La2Rh (R-3m) | GGA-PBEsol | average volume per atom 29.4 Å³/atom
Au₅In (R32) | PET-MAD-S 1.6 (machine-learned potential) | average volume per atom 18.4 Å³/atom
Al3Cu2Ni (Imma) | BEEF-vdW | average volume per atom 15.1 Å³/atom
TaCo2B2 (Fmmm) | HSE | average volume per atom 9.4 Å³/atom
zinc-blende indium antimonide, uniaxial [110] strain of +2.4% | GGA-PBEsol | average volume per atom 34.6 Å³/atom [lab value: unstrained InSb (F-43m): volume 34.12 Å³/atom (diffraction)]
Cd₃Hg₂Se₅ (R3m), -1% isotropic strain within the (101̄0) plane | PBEsol+D3(BJ) | average volume per atom 28.1 Å³/atom
Cr₆N (P3̄1m) | PET-MAD-S 1.6 (machine-learned potential) | average volume per atom 10.7 Å³/atom
CaCdAsH (P6₃mc) | MACE-MPA-0 (machine-learned potential) | average volume per atom 20.6 Å³/atom
BaSr3Bi2O (Immm) | PBEsol+D3 | average volume per atom 31.7 Å³/atom
Ta₃Nb (Fm3̄m) | LAK | average volume per atom 19.0 Å³/atom
Fe₇Co (Im3̄m) | HSE | average volume per atom 12.1 Å³/atom
MgCu4Zn (F-43m) | r²SCAN | average volume per atom 13.4 Å³/atom
Y₂CrN (R3̄m), +3% isotropic strain within the (0001) plane | HSE12s | average volume per atom 22.0 Å³/atom
BaZn₂AlSi (Fmm2) | GGA-PBEsol | average volume per atom 20.7 Å³/atom
TiPdAg2 (Pmmn) | MACE-MPA-0 (machine-learned potential) | average volume per atom 16.7 Å³/atom
YHBrI (P63mc), -1% uniaxial strain along [0001] | HSE06+D3 | average volume per atom 24.6 Å³/atom